Calculated properties

1. Cu6GaBi in P-6m2, -1% biaxial strain in the (0001) plane: PBE lattice parameter along the a axis 5.617 Å, lattice parameter c 4.258 Å, ρ_calc 9.419 g/cc, average nearest-neighbor distance 2.602 Å, shortest Bi–neighbor distance in the first coordination shell 2.792 Å, maximum first-shell Bi–neighbour separation r_max 2.809 Å
2. K5AuO2I2 in Pbam, at 1 GPa: PBEsol average volume per atom 26 A^3/atom [lab value: K5AuO2I2 (Pbam) at ambient pressure: volume = 27.84 Å³/atom (diffraction)]
3. orthorhombic Mn2PtPd in Pmmm, uniaxial strain ∥ [100]: +1.2%: PET-OMat-S (machine-learned potential) (remark: doubtful: it relaxed to a cell whose proportions differ from the given one's by over 8%) average volume per atom 15 A^3/atom
4. WCrO6, two-dimensional crystal, cell parameters taken from WMoO6: HSE06 (remark: doubtful) E_vac − E_CBM 8.3 eV
5. Zn2SeTe in P3m1, +3% biaxial strain in the (0001) plane, other dimensions held: PET-OMat-S+D3(BJ) (machine-learned potential) strain-induced change in total energy 17.43 meV atom⁻¹, mean in-plane stress σ_∥ (positive = tensile) 3.366 GPa
6. rhombohedral TlLaAsCl in R3m: PBE calculated band gap 1.8 eV
7. cubic Au2Bi in Fd-3m: r2SCAN bulk modulus B 111 GPa
8. cubic AuGa2 in Fm-3m: CHGNet 0.3.0 (machine-learned potential) longitudinal wave velocity of the polycrystalline aggregate 2.850 km/s, transverse sound velocity v_t of the polycrystalline aggregate 0.640 km/s, Debye temperature Θ_D from the average sound velocity 80.20 K [lab value: Debye temperature = 192 K (CaF2 type, calorimetric, from 1.4-4.2 K heat capacity, low-temperature calorimetry)]
9. rhombohedral Gd2PtAl6Si4 in R-3m: PBE+U formation energy from the elements -0.5 eV per atom
10. Ti2HfCN2 in P3m1: AM05 (remark: doubtful: it includes the strain energy of another functional's geometry) formation energy from the elements -1.5 eV per atom
11. monoclinic WPtS4 in P2/m, under an applied pressure of 0.5 GPa: rVV10 D(E) averaged from about 0.2 eV below to about 0.2 eV above E_F 0.483 states/eV per atom
12. tetragonal SnZnO2 in P4/nmm: SCAN (remark: doubtful: it includes the strain energy of another functional's geometry) formation energy from the elements -1.3 eV per atom
13. tetragonal MoFeGa2Ge2 in P-4m2, uniaxial strain ∥ [100]: -1.6%: LDA net magnetic moment μ 0.3 μB/atom
14. orthorhombic V2TaMoSi4 in Pmm2: SevenNet-l3i5 (machine-learned potential) (remark: doubtful: it relaxed to a cell whose proportions differ from the given one's by over 8%) min. optical phonon freq. at Γ (imag. as negative) 81.57 1/cm
15. L12 AuCu3 in Pm-3m, +0.8% biaxial strain in the (001) plane: PBE average volume per atom 14 A^3/atom [lab value: unstrained AuCu3 (Pm-3m): volume = 13.08 Å³/atom (diffraction)]
16. trigonal BAlN2 in P3m1: SevenNet-0 (machine-learned potential) formation energy from the elements -1.0 eV per atom